C10H6I2 (Cc): theory against experiment

### Volume
| source | value | notes |
|---|---|---|
| measured | 13.68 Å³/atom | 100 K, diffraction |
| r2SCAN+rVV10 | 13.43 Å³/atom | calculated |